Crystal	Space group	Case	Method	Result	experimental value
aluminum tantalate	No. 12	-	HSE06 hybrid DFT	calculated lowest direct bandgap 6.12 eV	-
VFe14Ge	Pm-3m	-	r2SCAN meta-GGA	incompressibility 163 GPa	-
β-germanium disulfide	No. 14	point defect Fe_Ge	r2SCAN+rVV10, against HSE06's band edges	defect donor level below the conduction band edge 3.33 eV; energy of the defect's acceptor level (E_VBM = 0) 1.34 eV; energy separation between the deepest defect level and the nearest band edge 1.34 eV	-
titanium arsenide	No. 194	(10-10)-oriented surface	RPBE	H adsorption energy (RPBE) -0.40 eV	-
AgHg2InSe4	No. 121	-	r2SCAN meta-GGA	G 14 GPa; elastic modulus (E) 37 GPa	-
CeIr3	R-3m	(0001) surface	r2SCAN meta-GGA	γ_surf 1.94 J/m^2	-
HfTi2N4	No. 62	-	r2SCAN meta-GGA	net spin moment 0.00 μB/atom	-
M'-gadolinium tantalate	-	-	r2SCAN+rVV10	largest site-resolved magnetic moment 6.87 μB; μ_0M_s 0.00 T; magnetic energy difference ΔE = E_other − EFM (lowest-energy other order) -1 meV per magnetic atom	GdTaO4 (C2/c): saturation moment per atom 1.147 μB (powder, saturating magnetisation at 2 K and 9 T)